Simulation summary

We ran MACE-MPA-0 (machine-learned potential) on NbVP (space group P-62m) and found that its shear modulus (Hill average) is 120.8 GPa, its Young's modulus (Hill average) is 312.8 GPa, its elastic constant C11 is 402.2 GPa, its elastic constant C12 is 155.9 GPa, its elastic constant C13 is 203.5 GPa and its elastic constant C33 is 356.4 GPa.
We ran B3PW91 on ordered CdTe0.25S0.75 (space group P-43m) and found that its calculated band gap is 1.84 eV.
We ran hybrid DFT (HSE06) on ordered InP0.25As0.25Sb0.5 (space group Pmm2) ((001) in-plane biaxial strain of -0.5%) and found that its calculated band gap is 0.36 eV.
When wurtzite BeS (space group P63mc) (+0.75% biaxial strain in the (11-20) plane) is calculated with SevenNet-l3i5+D3(BJ) (machine-learned potential), the energy relative to the unstrained cell is 0.941 meV/atom and the mean in-plane stress, positive in tension is 1.404 GPa.
When TiIrGe (space group P-6m2) (under uniaxial strain of -0.75% in the [0001] direction) is calculated with DFT-PBEsol, the calculated band gap is 0.00 eV. As measured, unstrained TiIrGe (Pnma) has a band gap of 0 eV (a metal, no gap).
When KPrS2 (space group R-3m) is calculated with hybrid DFT (HSE06), the magnetic moment is 0.50 μB per atom.
We ran DFT-PBEsol on Li2ZnGeTe4 (space group I-42m) and found that its formation energy is -0.45 eV per atom.
We ran PBEsol+U on Li2BaHfO4 (space group I-42m) and found that its static dielectric constant is 10.5.
We ran DFT (LDA) on InB3As2Sb2 (space group R3m) and found that its volume is 18.6 Å³ per atom.
We ran PET-MAD-S 1.6 (machine-learned potential) on zirconium(IV) molybdate (ZrMo2O8) (space group Pmn2_1) (under uniaxial strain of -1% in the [001] direction) and found that its energy relative to the unstrained cell is 0.522 meV/atom and its uniaxial stress, positive in tension is -0.888 GPa.
We ran r2SCAN+rVV10 on NbTaCo (space group Imma) and found that its volume is 15.5 Å³ per atom.
We ran PET-OMat-S (machine-learned potential) on Ti3WN2 (space group Imm2) and found that its lowest optical phonon at the zone centre (negative if imaginary) is 153.8 cm⁻¹.
When Cu2AlBS4 (space group I-4) ((001) in-plane biaxial strain of -0.8%) is calculated with DFT (r2SCAN) (remark: without LO-TO splitting), the highest zone-center phonon is 610 cm⁻¹.
When 1T-platinum disulphide (space group P-3m1) is calculated with HISS, the calculated band gap is 1.69 eV. In the lab, it shows a band gap of 0.95 eV.
We ran MS-PBEl on Mg2Hg2S3Te (space group Cmmm) and found that its volume is 21.9 Å³ per atom.
When Nb3Ru (space group Fm-3m) is calculated with DFT (r2SCAN), the phonon-limited resistivity at 300 K is 9.6 μΩ cm.
We ran DFT-PBEsol on Ba2CdB2O6 (space group C2/m) (+1% uniaxial strain along [010]) and found that its volume is 13.4 Å³ per atom.
We ran r2SCAN+SOC on ordered Hg0.75Mg0.25Se0.25Te0.75 (space group Pmm2) and found that its volume is 33.3 Å³ per atom.
We ran r2SCAN+D4 on indium gallium zinc oxide (InGaZnO4) (space group R3m) (under uniaxial strain of -1% in the [0001] direction) and found that its volume is 11.5 Å³ per atom.
When Ru2NiAl3 (space group P-3m1) (at 7.5 GPa) is calculated with HSE12s, the volume is 12.1 Å³ per atom.
When MgHgZn2Se4 (space group P-4m2) is calculated with AM05, the electron effective mass is 0.08 electron masses.
When GeClBr (space group C2/m) (at 4 GPa) is calculated with rVV10, the lowest optical phonon at the zone centre (negative if imaginary) is 50.73 cm⁻¹.
When MgAl2Se4 (space group R-3m) (constrained to the MgAl2S4 lattice) is calculated with HSE06+D3(BJ), the calculated smallest direct gap is 2.853 eV.
We ran hybrid DFT (HSE06) on Ir2PtNi (space group I-4m2) ((001) in-plane biaxial strain of -0.75%) and found that its volume is 13.3 Å³ per atom.
When MgLa2TiO6 (space group R-3) is calculated with B3LYP (remark: without LO-TO splitting), the highest zone-center phonon is 717 cm⁻¹. Experimentally, MgLa2TiO6 (P21/c) has a highest zone-centre phonon of 722.2 cm⁻¹ (powder, Raman).
We ran hybrid DFT (HSE06) on HfZrMoAu (space group P4mm) (on the lattice of HfZrMoRh) and found that its density of states within about 0.2 eV of the Fermi level is 0.561 states/eV per atom and its mean Fermi velocity is 5.222 10⁵ m/s.
We ran TM on Al5NAs4 (space group Imm2) (remark: doubtful: it includes the strain energy of another functional's geometry) and found that its formation energy is -0.45 eV per atom.
When calcium dioxide (CaO2) (space group C2/c) is calculated with SCAN, the volume is 12.6 Å³ per atom.
When tetragonal silver gallium disulfide ((001) in-plane biaxial strain of -1.5%) is calculated with DFT (r2SCAN), the lattice constant a is 5.670 Å, the lattice constant c is 10.62 Å, the density is 4.702 g/cm³, the mean distance to the nearest neighbour is 2.347 Å, the shortest distance from S to its first shell of neighbours is 2.283 Å and the longest distance from S to its first shell of neighbours is 2.538 Å. In the lab, unstrained AgGaS2 (I-42d) shows a = 5.755 Å and a density of 4.7 g/cm³.
When Be4Zn4S7Se (space group P3m1) is calculated with DFT (LDA), the formation energy is -0.96 eV per atom.
When yttrium hypocarbide electride (space group R-3m) ((0001) in-plane biaxial strain of -1.6%) is calculated with hybrid DFT (HSE06), the lowest optical phonon at the zone centre (negative if imaginary) is 132.2 cm⁻¹.
We ran DFT-PBEsol on perovskite bismuth indate (space group Pna2_1) and found that its calculated band gap is 2.84 eV.